First-principles data

According to OFR2, Co3Ga in Pm-3m (-2% biaxial strain in the (001) plane) has a density of states N(E) averaged over approximately EF ± 0.2 eV of 0.981 states/eV per atom, a ⟨vF⟩ of 2.148 10⁵ m/s, a spin polarisation near the Fermi level of -80.51 %, a largest local magnetic moment (spin contribution) of 1.452 μB, a strain energy of 4.182 meV/atom and a mean biaxial stress (tension positive) of -3.289 GPa.

At the TM level, ScGa5B2N8 in P3m1 (remark: doubtful: the cell isn't fully relaxed) shows a V/N of 10 Å³/atom.

At the PBE+U level, Na6CrNi5O12 in P-1 shows a unit cell dimension a of 5.541 Å, a b lattice parameter of 6.068 Å and a lattice constant c of 7.934 Å.

At the PBEsol level, SrPdBr6 in R-3 shows a B0 of 27 GPa.

At the PBEsol level, Pt2Cu3Ag2 in R3m shows a formation energy from the elements of 0.0 eV atom⁻¹.

At the r2SCAN level, Ni4TiSi3 in Cmm2 shows a lowest optical-branch frequency at the BZ center (negative for an imaginary mode) of 106.4 cm-1.

At the DD-r²SCANH level, BeCdZnSe3 in Imm2 (-2.4% uniaxial strain along [010]) shows a theoretical smallest direct gap of 2.623 eV.

According to HSE06+D3(BJ), C6H4BrN3 in Fdd2 has a V/N of 12 Å³/atom.

At the SG4 level, SrSn3Ti4O12 in Amm2 (under uniaxial strain of -1.5% in the [010] direction) shows a theoretical smallest direct gap of 1.251 eV.

At the HSE06 level, Ba2OTe in P4/nmm shows a theoretical smallest direct gap of 2.658 eV. In the lab, it shows an optical gap of 3.0 eV (approximate value).

At the rSCAN level, Kr in Fm-3m (at 2 GPa) shows an average electron effective mass of 0.41 m_0. Measurements on Kr (solid, Fm-3m) at ambient pressure find an electron mass of 0.5 m_e (from Wannier series of methyl iodide impurity, impurity absorption spectra).

At the PBEsol level, Au8Zn2Ga in C2/m shows a unit cell dimension a of 14.25 Å, a b lattice parameter of 4.079 Å, a lattice constant c of 6.510 Å, a density of 16.40 g/cm³, a nearest-neighbor distance averaged over all atoms of 2.688 Å and an angle β between the conventional lattice vectors a and c of 108.1 deg.

At the AM05 level, TiTaO4 in P2/c shows a density of states N(E) averaged over approximately EF ± 0.4 eV of 0.433 states/eV per atom, a spin polarisation near the Fermi level of 65.65 % and a largest local magnetic moment (spin contribution) of 0.803 μB.

At the SCAN level, SiBi4Te7 in P-3m1 (+0.75% equibiaxial strain in (0001)) shows a theoretical smallest direct gap of 0.487 eV.

At the PBEsol level, CoAg in R-3m (under 2 GPa pressure) shows a density of states N(E) averaged over approximately EF ± 0.2 eV of 1.138 states/eV per atom, a ⟨vF⟩ of 3.191 10⁵ m/s, a spin polarisation near the Fermi level of -74.53 %, a largest local magnetic moment (spin contribution) of 1.740 μB and an orbital magnetic moment μL of the most magnetic species of 0.091 μB.

According to PBEsol, FeSi-type MnSi has an elastic stiffness c44 of 154.4 GPa, a largest local magnetic moment (spin contribution) of 0.971 μB, a Poisson's ratio νH in the Hill approximation of 0.219, a polycrystalline P-wave velocity of 8.268 km/s, a transverse acoustic velocity vT in polycrystalline form of 4.960 km/s and a ΘD (elastic) of 730.6 K. In the lab, it shows a C44 of 126.4 GPa (cubic B20, single crystal, 34 K, resonant ultrasound spectroscopy), an ordered moment of 0.4 μB (cubic B20, for Mn, 0 K) and a Debye temperature of 660 K (B20, from elastic constants).

At the DD-RSH-CAM level, Mg6S5Se in C2/m shows a theoretical smallest direct gap of 4.002 eV.

At the r2SCAN level, CaScSeS in R3m shows a density of states N(E) averaged over approximately EF ± 0.2 eV of 0.452 states/eV per atom and a ⟨vF⟩ of 4.732 10⁵ m/s.

At the MS-B86bl level, Cd3CaO4 in Cmmm (+1% biaxial (001) strain at constant perpendicular cell length) shows a strain energy of 2.071 meV/atom and a mean biaxial stress (tension positive) of 2.600 GPa.

According to r2SCAN, orthorhombic ZnGeN2 in Pna21 (+2.25% uniaxial deformation along [100], cell otherwise fixed) has an average electron effective mass of 0.18 m_0.

According to r2SCAN, Cd3ZnS3Te in P3m1 (under uniaxial strain of +2% in the [11-20] direction) (remark: doubtful: the gap is so narrow that the bands may be crossed or inverted) has a theoretical bandgap of 0.1 eV.

According to r2SCAN, Mn2B in Fddd (-1.5% biaxial strain in the (100) plane) has a density of states N(E) averaged over approximately EF ± 0.4 eV of 0.891 states/eV per atom, a strain energy of 8.892 meV/atom and a mean biaxial stress (tension positive) of -11.34 GPa.

At the HSE06+D3 level, ZrSn3Se8 in P-3m1 ([11-20]–[0001] shear strain: +3.38%) shows a nearest-neighbor distance averaged over all atoms of 2.695 Å, a d_min(Sn–first shell) of 2.681 Å and a maximum first-shell bond length around tin of 2.716 Å.

According to TM, LaPt3B in P4mm has a V/N of 16 Å³/atom.

According to r2SCAN, HfNbCS in P-6m2 has a theoretical bandgap of 0.0 eV.

According to PBEsol, WC-type NbN in P-6m2 ([11-20]–[1-100] shear strain: +3%) has a theoretical bandgap of 0.0 eV. Measurements on unstrained NbN (phase not stated) find a band gap of 0 eV (a metal, no gap).

At the rVV10 level, C5H5ClIAs in P21/m (under 3 GPa pressure) (remark: doubtful: the cell isn't fully relaxed) shows a V/N of 13 Å³/atom.

At the MACE-MPA-0 (machine-learned potential) level, Sr2Cu2MgO2Se2 in I4/mmm shows a lowest optical-branch frequency at the BZ center (negative for an imaginary mode) of 22.61 cm-1.

According to HSE06, Pd2NiSn4 in R-3m (under uniaxial strain of +1.5% in the [1-100] direction) has a density of states N(E) averaged over approximately EF ± 0.2 eV of 0.290 states/eV per atom, a strain energy of 1.104 meV/atom and a uniaxial normal stress (compression negative) of 1.043 GPa.

At the PBEsol level, In4AlN4Sb in R3m shows a density of states N(E) averaged over approximately EF ± 0.2 eV of 0.140 states/eV per atom.

According to vdW-DF3-opt2, C7H7IN2O in P-1 has a V/N of 11 Å³/atom.

According to r2SCAN, Ta5W3 in R32 (under uniaxial strain of +1% in the [0001] direction) has a unit cell dimension a of 7.343 Å, a lattice constant c of 9.055 Å, a density of 17.16 g/cm³, a nearest-neighbor distance averaged over all atoms of 2.673 Å, a d_min(W–first shell) of 2.602 Å and a maximum first-shell bond length around tungsten of 3.253 Å.